BaFNaTe [P4/nmm]
functional: PET-MAD-S 1.6 (machine-learned potential)
C44: 20.56 GPa
Poisson's ratio (Voigt–Reuss–Hill average): 0.271
aggregate compressional wave velocity V_P: 3.467 km/s
v_t (polycrystal): 1.943 km/s
θ_D from the mean sound velocity: 213.2 K

Cu2GaAl3 [P-4m2]
functional: r²SCAN
density of states within about 0.2 eV of the Fermi energy: 0.264 states/eV per atom
Drude ħω_p (rms average over x, y and z): 8.049 eV
free-carrier plasma energy in the ab plane: 8.133 eV
Drude plasma energy ħω_p along the c axis: 7.877 eV
(ρλ)_avg over directions: 9.475 10⁻¹⁶ Ω m²
ab-plane ρ × λ: 9.297 10⁻¹⁶ Ω m²

Al₂In₂NSb₃ [R3m]
functional: optB86b-vdW
remark: doubtful: it includes the strain energy of another functional's geometry
heat of formation: 0.09 eV atom⁻¹

wolframite-type O₄ScTa, uniaxial strain ∥ [010]: -2%
functional: GW (G0W0@HSE06)
calculated minimum vertical band gap: 6.483 eV

Al₂B₂InN₅ [Imm2], uniaxial strain ∥ [001]: +1.5%
functional: MACE-MPA-0+D3(BJ) (machine-learned potential)
energy relative to the unstrained structure: 1.936 meV/atom
uniaxial stress (+ tensile, − compressive): 4.609 GPa

Cu5Sn [P2/m]
functional: r²SCAN
density of states within about 0.4 eV of the Fermi energy: 0.267 states/eV per atom

I₂Sr₂Te [R-3m]
functional: AK13
m_e*: 0.91 m_e

CdPPt₅ [P4/mmm]
functional: HSEsol
remark: without LO-TO splitting
ω_max(Γ): 344 1/cm

Al₂Cu₃In [P4/mmm]
functional: LDA (VWN)
density of states within about 0.2 eV of the Fermi energy: 0.294 states/eV per atom

InY₃ [P4/mmm]
functional: HSE
calculated bandgap energy: 0.00 eV

CN₂O₂Y₂ [P-3m1], -3% equibiaxial strain in (0001)
functional: r²SCAN
relative change in the (0001) interplanar spacing: 2.247 %

GeSi₅ [P3m1], -1.5% equibiaxial strain in (0001)
functional: Tersoff (force field)
energy relative to the unstrained structure: 6.152 meV/atom
average in-plane stress (tensile positive): -3.268 GPa

Cd₄Se₅Sn [I4/mmm], uniaxial strain ∥ [110]: +1%
functional: DFT-LDA
calculated bandgap energy: 0.00 eV

ordered In₀.₅Al₀.₅P₀.₇₅As₀.₂₅ [R3m], uniaxial strain ∥ [0001]: +1%
functional: r²SCAN
lattice constant a: 4.043 angstrom
lattice parameter c: 40.30 angstrom
theoretical density: 3.943 g/cm³
average nearest-neighbour interatomic distance: 2.451 angstrom
shortest center-to-vertex distance in the In coordination polyhedron: 2.521 angstrom
longest In–neighbour distance in the first coordination sphere: 2.576 angstrom

GaHfZnZr [I-4m2]
functional: r²SCAN
theoretical density: 9.264 g/cm³
average nearest-neighbour interatomic distance: 2.908 angstrom
lattice constant a: 4.310 angstrom
lattice parameter c: 7.812 angstrom
mean distance between the zirconium site and the 12 closest atoms: 2.955 angstrom

Ag₂BGaO₄ [I-4], +0.75% equibiaxial strain in (001)
functional: HSE
relative change in the (001) interplanar spacing: -1.181 %

F₆In₂MnZn [Fm-3m]
functional: r²SCAN
largest local magnetic moment (spin contribution): 4.430 μB

O₆PbSn₂Sr [R3], uniaxial strain ∥ [0001]: -1.6%
functional: GGA-PBEsol
calculated minimum vertical band gap: 2.573 eV

N₈Si₃Zr₃ [R-3m]
functional: optB88-vdW
volume: 11.1 Å³ per atom

AlFe [Imma], (001)-plane biaxial strain: +3%, cell clamped out of plane
functional: PET-OMat-S (machine-learned potential)
minimum optical phonon frequency ω_min at the Γ point (imaginary modes negative): 143.0 1/cm

Cd₇Se₃Te₄ [R3m]
functional: PET-MAD-S 1.6 (machine-learned potential)
minimum optical phonon frequency ω_min at the Γ point (imaginary modes negative): 14.93 1/cm

alpha-O₄Sr₂V [I4/mmm], +2% equibiaxial strain in (001)
functional: GGA-PBEsol
volume: 13.1 Å³ per atom
measured: unstrained O4Sr2V (I4/mmm): volume = 13.22 Å³/atom (diffraction)

In₃Ir₂TiZr₂ [Amm2]
functional: HSE03
volume: 19.2 Å³ per atom

Al₅InN₆ [P31m]
functional: optB88-vdW
calculated bandgap energy: 3.25 eV

Pb₇Si [P-43m]
functional: HSE
density of states within about 0.2 eV of the Fermi energy: 0.199 states/eV per atom

PtSSe₃Zr [P3m1], +1.5% equibiaxial strain in (0001)
functional: rVV10
minimum optical phonon frequency ω_min at the Γ point (imaginary modes negative): 27.99 1/cm

RhNi7 [Fm-3m]
functional: GGA-PBEsol
B_0: 232 GPa

B₂Co₃In₂ [Cmmm]
functional: HSEsol
calculated bandgap energy: 0.00 eV

AgAlS₂ [R-3m]
functional: SOGGA
volume: 19.0 Å³ per atom
measured: AgAlS2 (P3m1): volume = 18.14 Å³/atom (diffraction)

Al₄AsGaInN₅ [Cm]
functional: LAK
remark: doubtful: it includes the strain energy of another functional's geometry
heat of formation: -0.88 eV atom⁻¹

AgPdSn₂ [P4/mmm]
functional: GGA-PBEsol
calculated bandgap energy: 0.00 eV

Pd₂SbSc [I4/mmm]
functional: rev-vdW-DF2
density of states within about 0.2 eV of the Fermi energy: 0.225 states/eV per atom
mean carrier speed at the Fermi energy: 3.475 10⁵ m/s